| crystal | space group | method | calculated Eg [eV] | observed |
|---|---|---|---|---|
| Sn₂Si₆C₅Ge₃ | P3m1 | vdW-DF-cx | 0.0 | - |
| periclase (MgO) | - | r2SCAN+rVV10 | 5.3 | band gap = 8.0 eV (probably optical gap) |
| ZrGe₃O₈ | Cmmm | DFT (PBEsol) | 1.9 | - |
| stishovite (SiO₂) | - | HSE03 | 7.0 | optical gap = 8.75 eV (single crystal, 290 K, optical absorption threshold) |